Computed values

| Formula | Symmetry | System | Theory | Remark | Result | experiment |
|---|---|---|---|---|---|---|
| Lu$_2$AuCuGe$_2$ | P3m1, no. 156 | - | HSE06 | - | calculated band gap 0.00 eV | - |
| Co2ZnSn | I4/mmm | - | r2SCAN | - | density of states within about 0.4 eV of the Fermi level 0.641 states/eV per atom; spin polarisation near the Fermi level -18.82 %; largest spin moment on one atom 0.752 μB | - |
| TiPt$_2$Se$_6$ | P-3m1, no. 164 | pressurized to 4 GPa | r2SCAN+D3(BJ) | - | lowest optical phonon at the zone centre (negative if imaginary) 37.92 cm⁻¹ | - |
| In4AlP5 | I-4m2 | - | GW (G0W0@r2SCAN) | - | calculated smallest direct gap 1.770 eV | Al0.2In0.8P (P63mc): band gap 1.8 eV (nanostructure, 300 K, broad cathodoluminescence peak assigned to the shell) |
| MnRuP$_4$ | P2/m, no. 10 | - | MACE-MPA-0 (machine-learned potential) | - | lowest optical phonon at the zone centre (negative if imaginary) 146.6 cm⁻¹ | - |
| Hf$_2$MoAu | P4/mmm, no. 123 | - | vdW-DF3-opt2 | - | energy of formation -0.39 eV/atom | - |
| Ge$_2$Te$_3$ | P-31m, no. 162 | - | LDA | - | energy of formation -0.02 eV/atom | - |
| FePtPdNi5 | P4/mmm | - | PBEsol | - | energy of formation -0.03 eV/atom | - |
| anti-CdI2-type dititanium monoxide | - | - | r2SCAN | - | volume 12.1 Å³/atom | - |
| TiRuV$_2$N$_4$ | P3m1, no. 156 | - | PET-OMat-S (machine-learned potential) | without LO-TO splitting | top optical phonon 629 cm-1 | - |
| HfZr$_3$N$_4$ | Pm-3m, no. 221 | - | PBEsol | - | lowest optical phonon at the zone centre (negative if imaginary) 166.6 cm⁻¹; electron-phonon coupling constant λ 0.673; electrons' mean free path at 300 K 6.271 nm | - |
| Ga3AlP2N2 | Cmm2 | - | PBEsol | - | volume 15.2 Å³/atom | - |
| PbCdSn2Se4 | C2/m | -1.5% biaxial strain in the (010) plane | vdW-DF-cx | - | calculated band gap 0.40 eV | - |
| NaRbBi$_2$Se$_4$ | C2, no. 5 | - | r2SCAN+D3(BJ)-ATM | - | mean electronic relative permittivity 6.698; long-wavelength refractive index (mean over directions) 2.588 | - |
| magnesium orthogermanate (Mg$_2$GeO$_4$) | I-42m, no. 121 | - | HSE06 | - | bulk modulus 89 GPa | Mg2GeO4 (Pnma): bulk modulus 124.6 GPa (powder, synchrotron XRD in a diamond-anvil cell) |
| W5MoSi2 | P-4m2 | on the lattice of V5MoSi2 | HSE06 | - | calculated band gap 0.00 eV | - |
| RbVCl6 | F-43m | - | r2SCAN | - | energy of formation -1.47 eV/atom | - |
| BaCaCd$_2$Ag$_2$ | P-3m1, no. 164 | - | LDA | - | energy of formation -0.33 eV/atom | - |
| V$_5$Al | Cmmm, no. 65 | pressurized to 5 GPa | HSE06 | - | calculated band gap 0.00 eV | - |
| PtPdSe$_4$ | C2/m, no. 12 | biaxial ε$_∥$ = +0.75%, (100) plane | HISS | - | calculated band gap 0.00 eV | - |
| CrB4 | Immm | -0.8% biaxial strain in the (001) plane | HSE06 | without LO-TO splitting | top optical phonon 1010 cm-1 | - |
| NaBrF2 | P63/mmc | -0.5% uniaxial strain along [0001] | BEEF-vdW | - | energy relative to the unstrained cell 0.131 meV/atom; uniaxial stress, positive in tension -0.306 GPa | - |
| MnCu8 | I4/mmm | - | rev-vdW-DF2 | not the ground state | net moment 0.44 μB/atom | - |
| KBrCl$_2$ | R-3m, no. 166 | - | LDA | - | hole mass (harmonic mean over directions) 1.876 m_e; highest zone-centre vibration of the computed cell 282.5 cm⁻¹; energy of mixing from KBr3 and KCl3 in the R-3m structure -76.91 meV/atom | - |